Computed values

## platinum monogermanide (PtGe) (P6₃/mmc, #194), at the lattice parameters of ZrGe
DFT-HSE06 results
calculated electronic band gap: 0.00 eV
measured: unstrained PtGe (phase not stated): band gap 0 eV (a metal, no gap)

## LuWO₄ (Cmmm, #65)
DFT-HSE06 results
calculated electronic band gap: 0.00 eV

## CaFe₂C₂ (I4/mmm, #139), external pressure of 6 GPa
r2SCAN-L results
calculated electronic band gap: 0.00 eV

## Hf2ZrNi4P4 (I-42m)
HISS results
calculated electronic band gap: 0.00 eV

## Au2GaSn2 (Cmc21), +1.2% uniaxial strain along [010]
DFT-PBEsol results
calculated electronic band gap: 0.00 eV

## Pb₅HgS₆ (C2/m, #12), (001) biaxial strain, ε∥ = +1.6%, ε⊥ = 0
DFT-HSE06 results
calculated electronic band gap: 1.19 eV

## LiLa₂OsO₆ (P2₁/c, #14)
DFT-PBEsol results
remark: doubtful: the gap is so narrow that the bands may be crossed or inverted
calculated electronic band gap: 0.10 eV

## VTaO₄ (P2/c, #13)
HISS results
remark: doubtful
calculated electronic band gap: 3.99 eV

## Cu₂CdGeSeS₃ (Cm, #8), ordered Cm structure with 50% unlike-atom pairs
DFT-HSE06 results
calculated electronic band gap: 1.22 eV

## La₂Ir₃CuGa₄ (P4̄m2, #115), (110) biaxial strain, ε∥ = +2%, ε⊥ = 0
HSEsol results
calculated electronic band gap: 0.00 eV

## GeSe2 (I-42d), +2.4% biaxial strain in the (001) plane, other dimensions held
DD-r2SCANH results
calculated electronic band gap: 3.10 eV
measured: unstrained GeSe2 (amorphous): optical gap 2.2 eV (optical absorption)

## BaYAs (I4/mmm, #139)
DFT-HSE06 results
calculated electronic band gap: 0.00 eV

## C₁₂H₁₂S₄ (P2₁/c, #14)
HSE06+D3(BJ) results
calculated electronic band gap: 2.37 eV

## Si2S3Se (P-1), P-1 order with 0% unlike pairs
RS-DDH results
calculated electronic band gap: 4.38 eV

## In2Si2O7 (C2/m), -4.5% biaxial strain in the (010) plane, other dimensions held
SCAN results
calculated electronic band gap: 4.16 eV

## TiNiSi₄ (F222, #22)
PBEsol+DMFT results
calculated electronic band gap: 0.00 eV

## Y₃Zn₂Ga (P3̄m1, #164), (0001) in-plane biaxial strain of +1.6%
DFT-HSE06 results
calculated electronic band gap: 0.00 eV

## BaSF (C2/m)
GLLB-SC results
calculated electronic band gap: 4.44 eV
measured: band gap 2.7 eV (optical reflectance)

## copper diarsenate (Cu₂As₂O₇) (C2/m, #12), uniaxial [001] strain of +1.6%
DFT-r2SCAN results
calculated electronic band gap: 0.69 eV

## CaLaLiSSe2 (Cmcm)
DFT-PBEsol results
calculated electronic band gap: 1.53 eV

## BAlN₂ (Pca2₁, #29), (001) in-plane biaxial strain of +1.5%
HSE06@PBE results
calculated electronic band gap: 5.74 eV

## scandium sesquiselenide (Sc₂Se₃) (Fddd, #70)
HSE12s results
calculated electronic band gap: 1.57 eV
measured: band gap 2.13 eV

## C₄H₆Cl₁₀Si₄ (P1̄, #2)
HSE06+D3(BJ) results
calculated electronic band gap: 6.46 eV

## magnesium orthogermanate (Mg₂GeO₄) (Fd3̄m, #227), external pressure of 2.5 GPa
HLE17 results
calculated electronic band gap: 4.23 eV
measured: Mg2GeO4 (spinel, Fd-3m): optical gap 5.1 eV (film, spectroscopic ellipsometry)